First-principles data

With vdW-DF2, we obtain for Mn3 Nb1 Zn8 (P3m1) (at 5 gigapascals) (remark: doubtful: the result may owe much to the strain of another method's geometry) a magnetic moment of 0.62 μB per atom.
Calculations on In4 S4 Si1 (Cc) (+2% [010] uniaxial strain) with DFT-PBEsol yield a largest In–ligand distance in the first coordination shell of 3.632 Å and an average lateral strain of -0.734 %.
Calculations on monoclinic scandia (at 1.5 gigapascals) with r²SCAN+D3(BJ) yield a volume of 10.9 Å3/atom. Experimentally, Sc2O3 (Ia-3) at ambient pressure has a volume of 11.92 Å³/atom (diffraction).
Calculations on O9 Pb3 Sn1 Ti1 Zr1 (Cm) with DFT (r2SCAN) yield a volume of 13.7 Å3/atom.
Calculations on NiAs-type ZrTe (P63/mmc) with WC yield a mean density of states in a window of roughly ±0.2 eV centred on EF of 0.406 states/eV per atom.
Calculations on Au4Ag5 (I4/mmm) with DFT (r2SCAN) yield a ΔEf of -0.06 eV per atom.
With hybrid DFT (HSE06), we obtain for elpasolite cesium silver bismuth chloride a theoretical bandgap of 2.72 eV. Measurements on Cs2AgBiCl6 (Fm-3m) find a band gap of 2.77 eV (double perovskite).
Calculations on Co4 Ni2 Pd5 Pt1 (P1) (P1 configuration, 25% heteroatomic pairs) with EAM (force field) yield a volume of 13.1 Å3/atom.
With DFT (r2SCAN), we obtain for Al3 As1 In4 P6 (R3m) a hole conductivity effective mass (directional harmonic mean) of 0.294 mₑ.
Calculations on CaInSbSe (R3m) with hybrid DFT (HSE06) yield a theoretical bandgap of 1.24 eV.
With DFT (r2SCAN), we obtain for F6 Re1 Sr1 (R-3) a magnetic moment of 0.38 μB per atom.
Calculations on gamma-molybdenum monocarbide (P-6m2) (+1.5% (0001) biaxial strain) with DFT-PBEsol yield a volume of 10.4 Å3/atom.
Calculations on rock salt indium phosphide (Fm-3m) with hybrid DFT (HSE06) yield a mean density of states in a window of roughly ±0.2 eV centred on EF of 0.444 states/eV per atom and a Fermi velocity averaged over the Fermi surface of 7.550 10⁵ m/s.
Calculations on Nb10Pb7 (P-31m) (-1.6% biaxial strain in the (0001) plane) with PET-MAD-S 1.6 (machine-learned potential) yield a strain energy of 7.168 meV per atom and an average in-plane normal stress (+ tensile, − compressive) of -3.367 GPa.
Calculations on As1 Hg1 In1 Se1 (R3m) with hybrid DFT (HSE06) yield a theoretical minimum direct band gap of 0.225 eV.
Calculations on Nb1 S1 Te1 (F-43m) (fixed PtSTe cell) with DFT-PBEsol yield a mean nearest-neighbour distance of 2.580 Å and an average nearest-neighbor distance at the 6-coordinate Nb site of 2.662 Å.